DFT results

| Crystal | Symmetry | Case | Functional | Remark | Result | observed |
|---|---|---|---|---|---|---|
| Ta10MoW | C2/m | - | HSEsol+SOC | - | density of states N(E) averaged over approximately E_F ± 0.4 eV 0.911 states/eV per atom; formation energy referenced to the P2/m phases of Ta5Mo and Ta5W -0.263 meV atom⁻¹ | - |
| trigonal Ta2Nb2CN | P3m1 | +2% biaxial strain in the (11-20) plane | DFT (r2SCAN) | - | unit cell dimension a 3.153 Å; cell length c 9.989 Å; ρ 11.27 g cm⁻³; mean NN distance 2.183 Å; minimum first-shell distance around C 2.186 Å; longest center-to-vertex distance in the C coordination polyhedron 2.234 Å | - |
| VPt | P4/mmm | +4.5% biaxial strain in the (100) plane, other dimensions held | MEAM (force field) | - | energy difference ΔE with respect to the unstrained lattice 99.02 meV atom⁻¹; ⟨σ_∥⟩ (tension positive) 21.57 GPa | - |
| cubic Mn3CrRu4 | Im-3m | - | DFT (r2SCAN) | - | density of states N(E) averaged over approximately E_F ± 0.2 eV 0.882 states/eV per atom; spin polarization around the Fermi energy 79.40 %; maximum local spin moment 3.454 μ_B | - |
| tetragonal Mn2Al3 | I4/mmm | - | PBEsol+DMFT | - | maximum PM-phase persistent d-shell moment 1.390 μ_B; maximum short-time (τ = 0) d-shell moment 2.261 μ_B; mass enhancement m*/m 2.737 | - |
| MnP-type WP | - | - | DFT (PBEsol) | - | electron-phonon interaction constant lambda 0.430; electron mean free path λ (300 K) 4.933 nm | electron–phonon coupling constant 0.453 (single crystal, by McMillan's formula, McMillan formula) |
| rhombohedral VNb2C2 | R-3m | - | vdW-DF-cx | - | density of states N(E) averaged over approximately E_F ± 0.2 eV 0.444 states/eV per atom | - |
| tetragonal La2AuCu | P4/mmm | - | PET-OMat-S (machine-learned potential) | without LO-TO splitting | highest optical phonon frequency at Γ 108 cm-1 | - |
| monoclinic Na2Pd3 | C2/m | - | DFT (PBEsol) | - | unit cell dimension a 6.769 Å; lattice parameter b 8.849 Å; cell length c 4.433 Å; ρ 6.044 g cm⁻³; mean NN distance 2.693 Å; average distance from Pd to its 4 nearest neighbors 2.569 Å | - |
| HfTi3Mo2Pt2 | I4mm | +1.2% biaxial strain in the (110) plane | DFT (r2SCAN) | - | cell volume per atom 16 Å^3/atom | - |
| Al2PSb | Pmc21 | +0.5% biaxial strain in the (001) plane | DFT (r2SCAN) | - | computed band gap E_g 1.2 eV | - |
| monoclinic CdZn2SeTe2 | P2 | -1.2% uniaxial strain along [010] | DD-PBE0 | - | computed direct band gap 0.788 eV | - |